When RuO$_{2}$ (ruthenium dioxide) (P4$_{2}$/mnm) ([110] axis strained by +2.25%, remaining dimensions unchanged) is calculated with DFT-LDA, the DOS within ~0.2 eV of E$_{F}$ is 0.606 states/eV per atom, the total energy per atom referenced to zero strain is 8.006 meV/atom and the stress along the uniaxial loading direction (positive for tension) is 11.77 GPa.
When Zn2SSe (P-4m2) (+1.5% biaxial strain in the (001) plane) is calculated with GW (G0W0 from PBE), the calculated minimum direct band gap is 2.600 eV.
We ran PET-MAD-S 1.6 (machine-learned potential) on B2 ScAg (Pm-3m) and found that its volume is 20.0 Å³/atom. As measured, ScAg (Pm-3m) has a volume of 19.86 Å³/atom (diffraction).
We ran Stillinger-Weber (force field) on CdTe (cadmium telluride) (+1.5% (001) biaxial strain) and found that its volume is 34.5 Å³/atom. Experimentally, unstrained CdTe (F-43m) has a volume of 34.01 Å³/atom (diffraction).
We ran PW91 on HfTiNbN$_{3}$ (I4mm) and found that its DOS within ~0.2 eV of E$_{F}$ is 0.332 states/eV per atom.
When TiIn$_{2}$ (P4/mmm) is calculated with DFT (PBE) (remark: doubtful: it includes the strain energy of another functional's geometry), the formation enthalpy is -0.05 eV atom⁻¹.
We ran DFT (PBEsol) on perovskite potassium magnesium fluoride and found that its bulk elastic modulus is 75 GPa. When KMgF3 (Pm-3m) is measured, the bulk modulus is 75.11 GPa (cubic perovskite, 293 K, adiabatic, from single-crystal elastic constants, ultrasonic pulse).
When wurtzite silicon carbide (+3% (10$\bar{1}$0) biaxial strain) is calculated with DFT (PBEsol), the bulk elastic modulus is 181 GPa. In the lab, unstrained SiC (3C, F-43m) shows a bulk modulus of 218 GPa (XRD).
When AgAl$_{6}$ (R$\bar{3}$) is calculated with PET-MAD-S 1.6 (machine-learned potential), the elastic stiffness constant C$_{44}$ is 40.01 GPa, the Poisson's ratio ν$_{H}$ in the Hill approximation is 0.308, the longitudinal wave velocity of the polycrystalline aggregate is 6.038 km s⁻¹, the speed of sound (shear waves, polycrystal) is 3.177 km s⁻¹ and the θ$_{D}$ from elastic constants is 419.4 K.
We ran DFT (PBE) on cubic ReO3 (Pm-3m) (-2.25% uniaxial strain along [110]) and found that its Fermi-surface average of v$_{F}$ is 8.735 10⁵ m/s.
We ran GW (G0W0 from PBE) on c-boron nitride (-2% (001) biaxial strain) and found that its calculated E$_{g}$ is 5.82 eV. Experimentally, unstrained BN (cubic, F-43m) has a band gap of 6.1 eV.
When stishovite (silica) (P4$_{2}$/mnm) (external pressure of 8 GPa) is calculated with DFT (PBEsol), the volumetric strain is -2.577 %.
When ordered Hg$_{0.5}$Zn$_{0.5}$Se (P3m1) is calculated with DFT (PBEsol) (remark: without LO-TO splitting), the ω$_{max}$(Γ) is 207 cm⁻¹.
When hexagonal diamond Si (P63/mmc) (-3% biaxial strain in the (10-10) plane) is calculated with modified Tersoff (force field), the total energy per atom referenced to zero strain is 26.53 meV/atom and the average in-plane normal stress (+ tensile, − compressive) is -7.322 GPa.
We ran DFT (PBEsol) on C (carbon) (Fd$\bar{3}$m) and found that its Hill-averaged shear modulus G$_{H}$ is 526.0 GPa, its E$_{Hill}$ is 1136 GPa, its elastic stiffness constant C$_{11}$ is 1069 GPa, its elastic stiffness constant C$_{12}$ is 141.5 GPa and its elastic stiffness constant C$_{44}$ is 572.3 GPa. In the lab, it shows a shear modulus of 532.23 GPa (cubic, 298 K), a Young's modulus of 1200 GPa (diamond, approximate value), a C11 of 1080 GPa (diamond), a C12 of 124 GPa (diamond, single crystal, 298 K, adiabatic) and a C44 of 577.4 GPa (diamond, single crystal, Brillouin scattering).
When rock-salt NaBr (Fm-3m) is calculated with DFT (PBE), the calculated E$_{g}$ is 4.08 eV. In the lab, it shows a band gap of 7.1 eV.
When MgBe$_{2}$N$_{2}$ (P$\bar{3}$m1) (uniaxial [0001] strain of +0.5%) is calculated with GW (G0W0 from PBE), the calculated E$_{g}$ is 5.59 eV.
We ran DFT-LDA on ordered ZnTe$_{0.25}$Se$_{0.75}$ (P$\bar{4}$3m) and found that its electron effective mass is 0.09 m_e.
We ran DFT (PBEsol) on rhombohedral antimony (+2% (0001) biaxial strain) and found that its strain perpendicular to the (0001) plane is -2.040 %.
We ran PET-OMAD-S (machine-learned potential) on ScAgSe2 (P-3m1) (+1.5% biaxial strain in the (0001) plane) and found that its volume is 21.1 Å³/atom.
When HfZr2NbN4 (P-6m2) is calculated with PET-OMAD-S (machine-learned potential), the bulk elastic modulus is 249 GPa.
When CaCdC$_{2}$O$_{6}$ (R$\bar{3}$) is calculated with PET-OMAD-S (machine-learned potential), the Hill-averaged shear modulus G$_{H}$ is 32.70 GPa, the E$_{Hill}$ is 87.48 GPa, the maximum zone-centre phonon frequency ω$_{max}$ of the modelled cell is 1391 cm⁻¹, the excess enthalpy over a mechanical mixture of R$\bar{3}$c CaCO$_{3}$ and R$\bar{3}$c CdCO$_{3}$ is -2.249 meV/atom, the Poisson's ratio ν$_{H}$ in the Hill approximation is 0.338 and the longitudinal wave velocity of the polycrystalline aggregate is 5.895 km s⁻¹.
When 1T-tin disulfide (+1% (0001) biaxial strain) is calculated with GW (G0W0 from PBE), the calculated minimum direct band gap is 2.178 eV. When unstrained SnS2 (P-3m1) is measured, the smallest direct gap is 2.88 eV (optical measurement).
We ran DFT (PBE) on δ′-niobium nitride (+2% (0001) biaxial strain, out-of-plane dimension fixed) and found that its DOS within ~0.2 eV of E$_{F}$ is 0.220 states/eV per atom, its Fermi-surface average of v$_{F}$ is 4.686 10⁵ m/s, its total energy per atom referenced to zero strain is 20.27 meV/atom and its average in-plane normal stress (+ tensile, − compressive) is 14.20 GPa.
When RhPtNiAl$_{3}$ (P4mm) is calculated with DFT (r2SCAN), the DOS within ~0.2 eV of E$_{F}$ is 0.340 states/eV per atom.
When PbTiO$_{3}$ (lead titanate) (P4mm) is calculated with HSEsol, the calculated E$_{g}$ is 2.85 eV.
When Au2PdSn (P-6m2) is calculated with DFT (PBEsol) (remark: doubtful: the cell is unstable against strain in DFT), the elastic stiffness constant C$_{11}$ is 102.1 GPa, the elastic stiffness constant C$_{12}$ is 125.9 GPa, the elastic stiffness constant C$_{13}$ is 107.4 GPa, the elastic stiffness constant C$_{33}$ is 157.2 GPa and the elastic stiffness constant C$_{44}$ is 31.55 GPa.
We ran DFT (PBE) on InAl$_{2}$NAs$_{2}$ (I$\bar{4}$m2) (+2% (001) biaxial strain) and found that its total energy per atom referenced to zero strain is 5.995 meV/atom and its average in-plane normal stress (+ tensile, − compressive) is 2.413 GPa.
We ran DFT (PBEsol) on ZnO (zinc oxide) ([0001] axis strained by +2%, remaining dimensions unchanged) and found that its mean nearest-neighbour distance is 1.986 angstrom, its shortest Zn nearest-neighbour distance is 1.986 angstrom and its distance from zinc to the furthest atom in its first coordination sphere is 1.994 angstrom.
We ran DFT (PBEsol) on Hf$_{2}$CP (R$\bar{3}$m) and found that its formation enthalpy is -1.14 eV atom⁻¹.
We ran DFT (PBEsol) on purple plague (AuAl$_{2}$) (+2% (001) biaxial strain) and found that its volume is 18.3 Å³/atom. In experiments on unstrained AuAl2 (Fm-3m), the volume is 18.00 Å³/atom (diffraction).
We ran DFT (PBEsol) on PdCuSnSb (P3m1) and found that its volume is 19.2 Å³/atom.